Computed values

[r2SCAN] hexagonal tungsten monocarbide: lattice constant a = 2.912 Å, lattice constant c = 2.836 Å; vs observed: a = 2.906, c = 2.838 Å (300 K, diffraction)
[BEEF-vdW] monoclinic NiP2 (C2/c): lattice constant a = 6.556 Å, lattice constant b = 5.628 Å, lattice constant c = 5.650 Å, cell angle β = 119.51 degrees; vs observed: a = 6.374, b = 5.616, c = 5.629 Å (single crystal, 100 K, single-crystal X-ray diffraction, on the paper's own axes)
[rev-vdW-DF2] D88 Si₃Zr₅: lattice constant a = 7.976 Å, lattice constant c = 5.547 Å; vs observed: a = 7.885, c = 5.558 Å (Mn5Si3 type)
[AM05] spinel CuRh₂S₄ (Fd3̄m): lattice constant a = 9.725 Å; vs observed: a = 9.72 Å (spinel)
[PBEsol] B2 TiOs (Pm-3m): lattice constant a = 3.062 Å; vs observed: a = 3.07 Å (CsCl type)
[HSE06+D3] wurtzite gallium mononitride (P6₃mc): lattice constant a = 3.161 Å, lattice constant c = 5.140 Å; vs observed: a = 3.188, c = 5.183 Å (wurtzite)
[LDA] zirconium tin carbide MAX phase (P6₃/mmc): lattice constant a = 3.315 Å, lattice constant c = 14.480 Å; vs observed: a = 3.358, c = 14.57 Å (211 MAX phase)
[SCAN] fluorite-type praseodymium dihydride: lattice constant a = 5.545 Å; vs observed: a = 5.517 Å (fcc)
[revPBE] mcconnellite (copper(I) chromite): lattice constant a = 3.004 Å, lattice constant c = 17.390 Å; vs observed: a = 2.967, c = 17.021 Å (mcconnellite, powder, microwave fired, XRD)
[RPBE] zincblende beryllium selenide: lattice constant a = 5.223 Å; vs observed: a = 5.13 Å (sphalerite)
[HSE06] rhombohedral cesium tribromogermanate: lattice constant a = 8.022 Å, lattice constant c = 10.362 Å; vs observed: a = 7.905, c = 9.976 Å (powder X-ray diffraction)
[r2SCAN] BaMn2Sb2 (I4/mmm): lattice constant a = 4.428 Å, lattice constant c = 14.391 Å; vs observed: a = 4.397, c = 14.33 Å (tetragonal ThCr2Si2-type, single crystal, 300 K, single-crystal XRD)
[r2SCAN+rVV10] B2 NiGa (Pm-3m): lattice constant a = 2.868 Å; vs observed: a = 2.879 Å (β, CsCl type)
[vdW-DF-cx] IrS2 (Pnma): lattice constant a = 19.814 Å, lattice constant b = 3.579 Å, lattice constant c = 5.625 Å; vs observed: a = 19.791, b = 3.567, c = 5.624 Å (diffraction, on the paper's own axes)
[PBE0] rocksalt cerium(III) nitride: lattice constant a = 5.190 Å; vs observed: a = 5.01 Å (NaCl type)
[LDA] Li₂Se₄SnZn (Pc): lattice constant a = 6.596 Å, lattice constant b = 6.930 Å, lattice constant c = 10.502 Å, cell angle β = 128.87 degrees; vs observed: a = 6.685, b = 7.03 Å (single crystal, 296 K, single-crystal X-ray diffraction, on the paper's own axes)